DFT results

trigonal ordered Ga0.5Al0.5Te0.375Se0.125S0.5 (space group P3m1, trigonal), uniaxial strain ε = -4.5% along [11-20]; HSE06+D3; lattice parameter a: 7.557 Å; lattice constant c: 8.396 Å; crystallographic density D_x: 4.025 g cm⁻³; mean nearest-neighbor separation: 2.411 Å; minimum distance from Te to its nearest neighbors: 2.575 Å; maximum first-shell Te–neighbour separation r_max: 2.606 Å
tetragonal B2 Mg1 S4 (space group I4/m, tetragonal); r²SCAN; lattice parameter a: 6.851 Å; lattice constant c: 5.191 Å; crystallographic density D_x: 2.374 g cm⁻³; mean nearest-neighbor separation: 2.019 Å
tetragonal Cd1 Cs2 Ge1 Te4 (space group I-42m, tetragonal); HSE; lattice parameter a: 9.248 Å; lattice constant c: 7.476 Å; crystallographic density D_x: 4.993 g cm⁻³; mean nearest-neighbor separation: 2.927 Å
LiCdI3 (space group C2/m); HSE06+D3; lattice parameter a: 14.66 Å; cell length b: 4.330 Å; lattice constant c: 11.99 Å; crystallographic density D_x: 4.374 g cm⁻³; mean nearest-neighbor separation: 2.807 Å; cell angle beta (conventional cell): 93.95 degrees
rhombohedral ordered Mo1.5W1.5Si (space group R32, rhombohedral), biaxially strained by -1% in the (0001) plane; r²SCAN; lattice parameter a: 6.859 Å; lattice constant c: 8.560 Å; crystallographic density D_x: 12.79 g cm⁻³; mean nearest-neighbor separation: 2.509 Å; minimum distance from W to its nearest neighbors: 2.441 Å; maximum first-shell W–neighbour separation r_max: 3.024 Å
triclinic C1 Ge1 Si6 Sn4 (space group P1, triclinic), pressurized to 6 GPa; r²SCAN; lattice parameter a: 5.507 Å; cell length b: 6.738 Å; lattice constant c: 7.845 Å; crystallographic density D_x: 4.792 g cm⁻³; mean nearest-neighbor separation: 2.233 Å; minimum distance from Si to its nearest neighbors: 1.924 Å
rhombohedral O3 Pb1 Zr1 (space group R-3, rhombohedral), uniaxial strain ε = +1% along [0001]; r²SCAN; lattice parameter a: 5.557 Å; lattice constant c: 19.51 Å; crystallographic density D_x: 6.617 g cm⁻³; mean nearest-neighbor separation: 2.134 Å; minimum distance from Zr to its nearest neighbors: 2.097 Å; maximum first-shell Zr–neighbour separation r_max: 2.112 Å [measured: unstrained O3 Pb1 Zr1 (Pbam): density 8.3 g/cm³]
tetragonal Au1 In5 Sc1 (space group P4/mmm, tetragonal), uniaxial strain ε = -3% along [001]; r²SCAN; lattice parameter a: 4.805 Å; lattice constant c: 7.042 Å; crystallographic density D_x: 8.335 g cm⁻³; mean nearest-neighbor separation: 2.927 Å; minimum distance from Au to its nearest neighbors: 2.851 Å; maximum first-shell Au–neighbour separation r_max: 2.851 Å
In6Al3GaP10 (space group Pm); HSE; lattice parameter a: 7.009 Å; cell length b: 4.048 Å; lattice constant c: 16.72 Å; crystallographic density D_x: 4.062 g cm⁻³; mean nearest-neighbor separation: 2.436 Å; cell angle beta (conventional cell): 98.03 degrees
orthorhombic Cd5 Fe1 Zr6 (space group Immm, orthorhombic), pressurized to 4 GPa; r²SCAN; lattice parameter a: 4.807 Å; cell length b: 6.987 Å; lattice constant c: 14.23 Å; crystallographic density D_x: 8.099 g cm⁻³; mean nearest-neighbor separation: 2.823 Å; minimum distance from Zr to its nearest neighbors: 2.664 Å
monoclinic Al5 Co1 Ir1 Ta1 (space group P2, monoclinic), atomic ordering with Pmm2 symmetry; r²SCAN; lattice parameter a: 3.634 Å; cell length b: 8.207 Å; lattice constant c: 3.824 Å; crystallographic density D_x: 8.258 g cm⁻³; mean nearest-neighbor separation: 2.594 Å
orthorhombic ordered BeZnS0.5Te1.5 (space group Pmm2, orthorhombic); HSE; lattice parameter a: 4.013 Å; cell length b: 4.041 Å; lattice constant c: 11.45 Å; crystallographic density D_x: 5.041 g cm⁻³; mean nearest-neighbor separation: 2.430 Å; minimum distance from Te to its nearest neighbors: 2.443 Å
tetragonal Co1 Ta2 (space group I4/mcm, tetragonal), uniaxial strain ε = -1.5% along [110]; r²SCAN; lattice parameter a: 6.067 Å; lattice constant c: 4.980 Å; crystallographic density D_x: 15.25 g cm⁻³; mean nearest-neighbor separation: 2.559 Å; minimum distance from Co to its nearest neighbors: 2.490 Å; maximum first-shell Co–neighbour separation r_max: 2.611 Å [measured: unstrained Co1 Ta2 (I4/mcm): a = 6.116, c = 4.969 Å (diffraction)]
trigonal As1 Cd6 Cs3 P5 Rb3 (space group P31m, trigonal), uniaxial strain ε = -0.75% along [1-100]; HSE; lattice parameter a: 7.680 Å; lattice constant c: 11.23 Å; crystallographic density D_x: 4.493 g cm⁻³; mean nearest-neighbor separation: 2.961 Å; minimum distance from Cs to its nearest neighbors: 3.847 Å; maximum first-shell Cs–neighbour separation r_max: 3.925 Å
cubic Ca1 Fe1 O6 Sn1 Sr1 (space group F-43m, cubic); r²SCAN; lattice parameter a: 7.863 Å; crystallographic density D_x: 5.442 g cm⁻³; mean nearest-neighbor separation: 2.094 Å
rhombohedral S2 Sb2 Se1 (space group R3m, rhombohedral); rev-vdW-DF2; lattice parameter a: 3.960 Å; lattice constant c: 27.76 Å; crystallographic density D_x: 5.111 g cm⁻³; mean nearest-neighbor separation: 2.774 Å
trigonal Ge4 Ni6 Pt1 (space group P3m1, trigonal); r²SCAN; lattice parameter a: 3.931 Å; lattice constant c: 10.78 Å; crystallographic density D_x: 9.649 g cm⁻³; mean nearest-neighbor separation: 2.370 Å; minimum distance from Ni to its nearest neighbors: 2.269 Å; maximum first-shell Ni–neighbour separation r_max: 3.200 Å
monoclinic C4H7BrINS2 (space group Cc, monoclinic), uniaxial strain ε = -4.5% along [100]; HSE06+D3; lattice parameter a: 15.03 Å; cell length b: 5.970 Å; lattice constant c: 12.22 Å; crystallographic density D_x: 2.441 g cm⁻³; mean nearest-neighbor separation: 1.389 Å; minimum distance from S to its nearest neighbors: 1.692 Å [measured: C4H7BrINS2 (Cc): a = 15.687, b = 5.807, c = 12.675 Å (293 K, X-ray diffraction, on the paper's own axes)]
hexagonal Bi2 Ga1 Hf3 Zr3 (space group P-62m, hexagonal); r²SCAN; lattice parameter a: 7.622 Å; lattice constant c: 3.987 Å; crystallographic density D_x: 10.73 g cm⁻³; mean nearest-neighbor separation: 2.857 Å; minimum distance from Hf to its nearest neighbors: 2.683 Å; maximum first-shell Hf–neighbour separation r_max: 3.456 Å
niccolite (NiAs); r²SCAN; lattice parameter a: 3.602 Å; lattice constant c: 5.009 Å; crystallographic density D_x: 7.886 g cm⁻³; mean nearest-neighbor separation: 2.427 Å; minimum distance from As to its nearest neighbors: 2.427 Å; maximum first-shell As–neighbour separation r_max: 2.427 Å [measured: a = 3.618, c = 5.034 Å (niccolite, 298 K, X-ray diffraction), density 7.8 g/cm³ (nickeline, printed as specific gravity)]
monoclinic Bi1 Sc1 Se3 (space group P2_1/m, monoclinic); GGA-PBEsol; lattice parameter a: 6.642 Å; cell length b: 3.951 Å; lattice constant c: 10.53 Å; crystallographic density D_x: 6.015 g cm⁻³; mean nearest-neighbor separation: 2.715 Å; cell angle beta (conventional cell): 101.2 degrees
NiAgCu12Ge2 (space group Imm2), -2.4% biaxial strain in the (001) plane; r²SCAN; lattice parameter a: 5.049 Å; cell length b: 8.238 Å; lattice constant c: 9.172 Å; crystallographic density D_x: 9.351 g cm⁻³; mean nearest-neighbor separation: 2.486 Å; minimum distance from Cu to its nearest neighbors: 2.455 Å
Br (space group Cmce); rVV10; lattice parameter a: 6.837 Å; cell length b: 4.170 Å; lattice constant c: 8.646 Å; crystallographic density D_x: 4.306 g cm⁻³; mean nearest-neighbor separation: 2.444 Å; shortest interatomic distance involving Br: 2.444 Å [measured: a = 6.67, b = 4.48, c = 8.72 Å (123 K, diffraction, on the paper's own axes), density 4.1 g/cm³ (orthorhombic)]
tetragonal Al1 Ga1 Mn1 (space group P4_2/mmc, tetragonal); r²SCAN; lattice parameter a: 4.299 Å; lattice constant c: 5.267 Å; crystallographic density D_x: 5.175 g cm⁻³; mean nearest-neighbor separation: 2.521 Å
AgAuCu4 (space group C2/m), -1.5% uniaxial strain along [010]; r²SCAN; lattice parameter a: 11.58 Å; cell length b: 3.622 Å; lattice constant c: 7.729 Å; crystallographic density D_x: 11.45 g cm⁻³; mean nearest-neighbor separation: 2.584 Å; minimum distance from Cu to its nearest neighbors: 2.556 Å
monoclinic Al4 Ba1 O7 (space group C2/c, monoclinic); HSE; lattice parameter a: 13.22 Å; cell length b: 9.236 Å; lattice constant c: 5.618 Å; crystallographic density D_x: 3.576 g cm⁻³; mean nearest-neighbor separation: 1.826 Å; cell angle beta (conventional cell): 104.7 degrees
RhIn3 (space group P42/mnm), at 2 GPa; r²SCAN; lattice parameter a: 6.998 Å; lattice constant c: 7.113 Å; crystallographic density D_x: 8.530 g cm⁻³; mean nearest-neighbor separation: 2.647 Å; minimum distance from In to its nearest neighbors: 2.646 Å; maximum first-shell In–neighbour separation r_max: 2.757 Å [measured: RhIn3 (P42/mnm) at ambient pressure: a = 6.983, c = 7.111 Å (single crystal, single-crystal XRD)]
K2BaPtO4 (space group I-4m2), -1% biaxial strain in the (001) plane; r²SCAN; lattice parameter a: 6.237 Å; lattice constant c: 7.048 Å; crystallographic density D_x: 5.749 g cm⁻³; mean nearest-neighbor separation: 2.222 Å; minimum distance from K to its nearest neighbors: 2.488 Å; maximum first-shell K–neighbour separation r_max: 2.837 Å
monoclinic Cl2 Mn1 O2 Sn2 (space group C2/m, monoclinic), magnetic configuration: parallel; rev-vdW-DF2; lattice parameter a: 11.96 Å; cell length b: 3.644 Å; lattice constant c: 7.759 Å; crystallographic density D_x: 4.705 g cm⁻³; mean nearest-neighbor separation: 2.255 Å
monoclinic C4H2N2O4 (space group P2_1/c, monoclinic), pressurized to 3 GPa; r²SCAN+D3(BJ); lattice parameter a: 4.817 Å; cell length b: 8.429 Å; lattice constant c: 6.163 Å; crystallographic density D_x: 2.253 g cm⁻³; mean nearest-neighbor separation: 1.151 Å; minimum distance from C to its nearest neighbors: 1.209 Å [measured: C4H2N2O4 (P21/c): a = 5.163 Å (single crystal, 293 K, single-crystal X-ray diffraction, on the paper's own axes)]
orthorhombic N4 Ru3 Zr1 (space group Cmmm, orthorhombic), pressurized to 12 GPa; r²SCAN; lattice parameter a: 5.635 Å; cell length b: 8.643 Å; lattice constant c: 3.260 Å; crystallographic density D_x: 9.423 g cm⁻³; mean nearest-neighbor separation: 2.113 Å; minimum distance from Ru to its nearest neighbors: 2.062 Å
Ti2AlN (space group P63/mmc); r²SCAN; lattice parameter a: 2.981 Å; lattice constant c: 13.61 Å; crystallographic density D_x: 4.335 g cm⁻³; mean nearest-neighbor separation: 2.266 Å; minimum distance from Al to its nearest neighbors: 2.819 Å; maximum first-shell Al–neighbour separation r_max: 2.981 Å [measured: a = 2.994 Å (hexagonal H phase), density 4.3 g/cm³ (H phase, from X-ray lattice parameters)]